compound & space group & system & method & remark & result & expt. \\
\hline
monoclinic Ni$_2$CdBr$_6$ & C2/m & - & rev-vdW-DF2 & - & formation energy from the elements -0.7 eV/atom & - \\
chalcopyrite GaCuSe$_2$ & - & Ni on the Cu site (Ni$_\text{Cu}$), 1/8 substitution & DFT (PBEsol) & - & theoretical ε(lowest unoccupied) − ε(highest occupied) 0.000 eV & - \\
Y2LuScO6 & R3 & - & r2SCAN meta-GGA & doubtful: it includes the strain energy of another functional's geometry & formation energy from the elements -3.9 eV/atom & - \\
monoclinic W$_2$TaSi$_6$ & C2/m & - & rVV10 & - & N(E) within ~0.4 eV of E$_F$ 0.227 states/eV per atom & - \\
hexagonal VBaSe$_3$ & - & - & r²SCAN+rVV10 & - & total magnetic moment per atom 0.2 Bohr magnetons per atom & - \\
PtNi2Si6 & P-3m1 & (11-20) surface, 7.9 Å film & DFT (PBEsol) & - & work function φ 4.7 eV & - \\
C49 TiSi$_2$ & - & (001)-oriented surface, 5.4 Å thin film & DFT (PBE) & - & mean nearest-neighbor separation 2.488 angstrom; film thickness (nucleus to nucleus) 3.778 angstrom; shortest interatomic distance d$_{min}$ 2.373 angstrom & - \\
trigonal Al$_2$GaN$_3$ & P-3m1 & (11-20)-oriented surface, 8.7 Å thin film & HSE06@PBE & - & theoretical min. direct gap 1.709 eV & Al2GaN3 (alloy, P63mc): band gap 4.87 eV (film, optical transmittance and reflectance) \\
Li5LaSi4 & P4/m & - & DFT (PBEsol) & - & ρ$_{calc}$ 2.803 g/cm³; mean nearest-neighbor separation 2.595 angstrom; unit-cell edge length a 7.623 angstrom; unit-cell parameter c 2.915 angstrom; mean separation ⟨d⟩ between lanthanum and its 4 closest neighbors 2.982 angstrom; mean separation ⟨d⟩ between lithium and its 4 closest neighbors 2.730 angstrom & - \\
monoclinic ZnMg$_3$CdTe$_5$ & Pm & - & DFT (PBEsol) & - & ρ$_{calc}$ 4.550 g/cm³; mean nearest-neighbor separation 2.734 angstrom; unit-cell edge length a 7.826 angstrom; lattice parameter b 4.504 angstrom; unit-cell parameter c 18.60 angstrom; angle β between the conventional lattice vectors a and c 98.26 ° & - \\
triclinic Cu$_2$Ba$_4$O$_3$S$_3$ & P1 & - & DFT (PBE) & - & theoretical largest gap near E$_F$ 0.226 eV; theoretical ε(lowest unoccupied) − ε(highest occupied) 0.226 eV & - \\
orthorhombic ZrHfCo$_4$Si$_3$Ge & Amm2 & - & DFT-LDA & - & average volume per atom 13 Å³/atom & - \\